Calculated properties

ferrous selenide (FeSe) (P4/nmm, tetragonal)
functional: LDA
remark: doubtful
mean atomic volume: 17.1 Å^3/atom
experiment: volume 19.65 Å³/atom (293 K, diffraction)

SrCa3O4(11-20) surface (R-3m, rhombohedral), 3.4 Å film
functional: GGA-PBE
remark: doubtful: it includes the strain energy of another functional's geometry
surface energy γ: 1.10 J/m^2

alpha-Ti (P63/mmc), (0001) surface, 11.6 Å film
functional: LDA (VWN)
remark: doubtful: it includes the strain energy of another functional's geometry
surface energy γ: 2.15 J/m^2
experiment: Ti (P63/mmc): mean surface energy 1.7 J/m²

Pt3S2Se4 (P3m1, trigonal), Br_Se (site 4 of 4), 25% Br
functional: r²SCAN+D3(BJ)-ATM
remark: doubtful: it relaxed to a cell whose proportions differ from the given one's by over 8%
density of states within about 0.4 eV of the Fermi energy: 0.404 states/eV per atom

In3Al3P5As (P1, triclinic)
functional: GGA-PBE
mean atomic volume: 23.9 Å^3/atom

MnFeNi (P3m1, trigonal)
functional: MACE-MPA-0 (machine-learned potential)
polycrystalline shear modulus in the Voigt-Reuss-Hill approximation: 74.09 GPa
E_VRH: 186.5 GPa
elastic tensor component C11: 245.1 GPa
elastic tensor component C12: 84.87 GPa
elastic tensor component C13: 49.31 GPa
elastic tensor component C33: 302.7 GPa
experiment: MnFeNi (alloy, Fm-3m): shear modulus 76.1 GPa (293 K)

zinc germanium nitride (ZnGeN2) (R3m, rhombohedral), C_N (next to 1 Ge and 3 Zn), under -0.8% of biaxial strain in the (0001) plane (on the ordered crystal's own axes), 1 in 14
functional: PBE+D3
remark: doubtful: it includes the strain energy of another functional's geometry
substitution energy E_sub: 3.17 eV

B20 manganese monosilicide(001) surface, 4.5 Å film
functional: AM05
vacuum work function: 4.23 eV

rutile vanadium dioxide(100) surface, 11.3 Å film
functional: GGA-PBE
net magnetic moment μ: 0.33 μ_B/atom

GaAlSb2(010) surface (Cm, monoclinic), 11.2 Å film
functional: GGA-PBE
vacuum work function: 4.28 eV

GeSi3C3Sn (R3m)
functional: r²SCAN
density of states within about 0.4 eV of the Fermi energy: 0.091 states/eV per atom

Mg2Cd2Zn2S5O (Cm)
functional: GGA-PBE
electron band mass: 0.20 mₑ